C12H14N4O6Hg in P-1, on the lattice of C12H14N4O6Zn / evGW0@r²SCAN / calculated Eg^dir 5.165 eV
NaAlS2 in R3m, on the lattice of AgAlS2 / HSE06 / calculated Eg^dir 4.024 eV / median optical excitation energy 8.024 eV
IrAsTe in Pca2₁, -2.25% strain along the [010] axis, no transverse cell relaxation / mBJ / calculated Eg^dir 1.500 eV
K8AgAuBr6 in Immm / PBEsol / calculated Eg^dir 2.215 eV
NaTiSe₄ in P2₁/c, (010)-plane biaxial strain: +1% / HSE06 / calculated Eg^dir 1.775 eV / strain-induced change in total energy 0.838 meV per atom / average in-plane normal stress (+ tensile, − compressive) 0.533 GPa
ordered Sn₀.₅Si₀.₅O₂ in Cmmm / GW (G0W0 from r²SCAN) / calculated Eg^dir 4.856 eV
Sn2Pb2SSe3 in P3m1 / PBE0 / calculated Eg^dir 2.056 eV
GaSb₂Se in C2/m / HSE12s / calculated Eg^dir 0.896 eV
Kr in Fm-3m, at 6 GPa / Hartree-Fock / calculated Eg^dir 16.64 eV [measured: Kr (solid, Fm-3m) at ambient pressure: band gap 11.6 eV (single crystal)]
Xe in P6₃/mmc, at a pressure of 6 GPa / PBEsol+D3 / calculated Eg^dir 6.417 eV [measured: Xe (solid, Fm-3m) at ambient pressure: band gap 9.33 eV]
ordered In₀.₅Al₀.₅As in P3m1, -3% equibiaxial strain in (11-20), other strain components zero / LAK / calculated Eg^dir 1.576 eV
Ag₂HgSnSTe₃ in Cm / evGW@r²SCAN (remark: doubtful) / calculated Eg^dir 0.225 eV
CuAgCdGeSe₂Te₂ in P1, uniaxial strain ∥ [010]: +2% / HSE06 / calculated Eg^dir 0.630 eV
Sc₂TaPO₈ in Cmmm, at a pressure of 6 GPa / HSE06 / calculated Eg^dir 3.066 eV
BaIn₂O₄ in P2₁/m / TPSSh / calculated Eg^dir 3.342 eV [measured: BaIn2O4 (monoclinic, P21/c): band gap 2.8 eV (powder, diffuse reflectance)]
BaSiCl₆ in Fm-3m / MGGAC / calculated Eg^dir 4.259 eV
Sr₂SnTe₃ in P-3m1, keeping the Ca₂SnTe₃ lattice / SCAN / calculated Eg^dir 1.512 eV
Zr2N2Te in Immm, +3% biaxial strain in the (001) plane, other dimensions held / r²SCANh / calculated Eg^dir 1.199 eV / median optical excitation energy 4.706 eV
ScAgS₂O₈ in C2/m / PBEsol / calculated Eg^dir 3.171 eV
C₁₂H₁₀Cl₂ZnN₂O₄ in P-1 / DD-PBE0 / calculated Eg^dir 5.557 eV
AgHg₂AlS₄ in I-42m / HSE06 / calculated Eg^dir 1.601 eV
CaSrSc4O8 in P-31m / DSH / calculated Eg^dir 6.168 eV
LiZnCdGaSe₄ in I-4, (110)-plane biaxial strain: +0.75% / B1WC / calculated Eg^dir 2.357 eV
GeBiSbTe₄, nanosheet, +2.4% equibiaxial in-plane strain / LDA (remark: doubtful: the gap is so narrow that the bands may be crossed or inverted) / calculated Eg^dir 0.359 eV
MgCd2HgS4 in I-42m / MN15 / calculated Eg^dir 3.452 eV / median optical excitation energy 8.298 eV
C2H8CdI2N4Se2 in P21/c, on the lattice of C2H8CdI2N4S2 / DD-RSH-CAM / calculated Eg^dir 5.188 eV
Cs₂MgSi in Cmcm / HSE06 / calculated Eg^dir 0.756 eV / directional harmonic mean hole mass ⟨1/mh*⟩⁻¹ 0.821 mₑ
PbCd2S3 in P3m1 / GLLB-SC / calculated Eg^dir 2.885 eV
C₁₆H₄₈Ge₄In₂P₂ in P-1 / evGW0@r²SCAN / calculated Eg^dir 6.103 eV
AgH₄WNS₄ in I-4 / DD-RSH-CAM / calculated Eg^dir 3.399 eV / median optical excitation energy 6.739 eV
Ag₂Li₂TiS₄ in I-42m / PBE0 / calculated Eg^dir 3.911 eV / median optical excitation energy 6.661 eV
YGaI₂Cl₂ in P-1 / PBEsol / calculated Eg^dir 1.648 eV